| Compound | Symmetry | Method | Result | expt. |
|---|---|---|---|---|
| antifluorite Na2Se | - | r²SCAN+D3(BJ) | atomic volume 25 Å³/atom | volume = 26.31 Å³/atom (diffraction) |
| Li8SeO3 | #221 | HSE06@PBE | computed electronic band gap 4.1 eV | - |